Computed values

Calculations on Fe2 Mn1 Pt1 (#25) (+1% biaxial strain parallel to (100)) with r²SCAN yield a net magnetization of 2.51 μB/atom.
Calculations on C1 Cr1 Si1 Ta1 (#164) (pressurized to 15 GPa) with LDA yield a DOS within ~0.2 eV of EF of 0.671 states/eV per atom.
With r2SCAN+D3(BJ), we obtain for Se4 Sn1 Ti1 (#10) a volume of 24.2 Å^3/atom.
With LDA, we obtain for O6 Ru1 Sn1 Sr2 (#12) a DOS within ~0.2 eV of EF of 0.477 states/eV per atom, a spin polarization near the Fermi level of -94.32 % and a largest on-site spin moment of 1.298 μB.
Calculations on C2 N3 Nb2 W3 (#6) with PET-OMat-S (machine-learned potential) yield a G_Hill of 233.0 GPa, an E_Hill of 573.3 GPa, a Poisson's ratio (Voigt–Reuss–Hill average) of 0.230, a vL (polycrystal) of 7.318 km s⁻¹, a speed of sound (shear waves, polycrystal) of 4.333 km s⁻¹ and a θD from the mean sound velocity of 647.5 K.
Calculations on Ga3SbTe6 (R3m) with PET-MAD-S 1.6 (machine-learned potential) (remark: doubtful: it includes the strain energy of another functional's geometry) yield an enthalpy of formation of -0.19 eV/atom.
With GFN1-xTB (tight binding), we obtain for rock-salt VC (Fm-3m) a vL (polycrystal) of 7.830 km s⁻¹, a speed of sound (shear waves, polycrystal) of 4.376 km s⁻¹ and a θD from the mean sound velocity of 703.1 K.
With PBE, we obtain for HfZrO4 (hafnium zirconate) (#115) (strained +1.12% in shear between [110] and [001]) a calculated min. direct gap of 4.357 eV.
Calculations on Mg6HgSn (P4/mmm) with PBE yield a calculated bandgap energy of 0.00 eV.
With MACE-MPA-0 (machine-learned potential), we obtain for IrCo2PdSi4 (Pm) (remark: without LO-TO splitting) a maximum zone-center phonon frequency (no LO-TO splitting) of 384 cm^-1.
Calculations on Cd2 Ge1 N4 Si1 (#4) with PBEsol yield an electron effective mass of 0.22 m_e.
Calculations on Mo6Co7 mu phase (+0.8% biaxial strain parallel to (0001)) with WC yield a DOS within ~0.4 eV of EF of 1.173 states/eV per atom, a spin polarization near the Fermi level of -5.67 % and a largest on-site spin moment of 1.043 μB.
With PBE, we obtain for Cd3 Mg3 O8 Zn2 (#25) a calculated min. direct gap of 0.927 eV.
With r²SCAN, we obtain for C1 Ge4 Si3 (#8) a DOS within ~0.2 eV of EF of 0.090 states/eV per atom.
Calculations on Al1 K1 O6 Sc1 Ta1 (#99) with PBE (remark: doubtful) yield an electron effective mass of 0.46 m_e.
Calculations on a nanosheet of Mo1 S6 W2 with HSE06@PBE yield a calculated min. direct gap of 2.336 eV.
With revPBE, we obtain for RuMoN2 (P-3m1) a lowest ω_opt(Γ) (< 0 if imaginary) of -126.0 cm^-1.
With PBE, we obtain for Ni3 Pd1 Si8 (#123) a DOS within ~0.4 eV of EF of 0.309 states/eV per atom.
Calculations on Ga1 Ge1 H1 Sr1 (#156) (-1% biaxial strain parallel to (10-10)) with r²SCAN yield a strain energy of 1.730 meV/atom and an avg. in-plane stress (+ = tension) of -1.183 GPa.
Calculations on As2 Sb2 Zn4 Zr1 (#123) with PBEsol yield a volume of 21.8 Å^3/atom.
With PBE, we obtain for O6 Sr2 Ti1 Zr1 (#25) (remark: doubtful) a hole effective mass mh* harmonically averaged over directions of 1.716 m_e.
With LDA, we obtain for CrVS4 (P-6m2) (-1.5% biaxial strain in the (0001) plane) a net magnetization of 0.00 μB/atom.
Calculations on AlTaO4 (P-421m) (on the lattice of AlVO4) with HSE06 yield a calculated bandgap energy of 5.26 eV.
Calculations on CuPd5P2As2 (Fmm2) (-2.4% biaxial strain in the (010) plane) with PBEsol yield a DOS within ~0.2 eV of EF of 0.582 states/eV per atom, a strain energy of 9.524 meV/atom and an avg. in-plane stress (+ = tension) of -3.863 GPa.
Calculations on Co1 Nb1 Ru2 (#123) with r²SCAN yield a θD from the mean sound velocity of 479.8 K.
With PET-OMat-S (machine-learned potential), we obtain for Ru1 Si2 (#225) (using the NiSi2 cell parameters) a G_Hill of 20.68 GPa, an E_Hill of 60.55 GPa, an elastic tensor component C11 of 309.6 GPa, an elastic tensor component C12 of 266.7 GPa and an elastic tensor component C44 of 20.16 GPa.
Calculations on CsKO (F-43m) with PBE0 yield a calculated bandgap energy of 3.88 eV.
With SCAN, we obtain for In (Pm-3m) a DOS within ~0.2 eV of EF of 0.510 states/eV per atom, a ⟨vF⟩ of 13.83 10⁵ m/s, an elastic tensor component C11 of 73.21 GPa, an elastic tensor component C12 of 16.79 GPa and an elastic tensor component C44 of -5.39 GPa.
With PBE, we obtain for Nb1 O5 Ta1 (#6) a calculated bandgap energy of 1.74 eV.
With PBEsol, we obtain for Al2 P1 Sb1 (#115) an elastic tensor component C33 of 99.61 GPa and an elastic tensor component C44 of 44.85 GPa.
With SevenNet-0 (machine-learned potential), we obtain for HfGeO4 (Cmmm) (-1% biaxial strain in the (001) plane) a volume of 11.1 Å^3/atom. Experimentally, unstrained HfGeO4 (I41/a) has a volume of 10.34 Å³/atom (diffraction).
With CHGNet 0.3.0 (machine-learned potential), we obtain for Fe1 Ru1 V2 (#123) (-0.8% biaxial strain parallel to (100)) a volume of 12.7 Å^3/atom.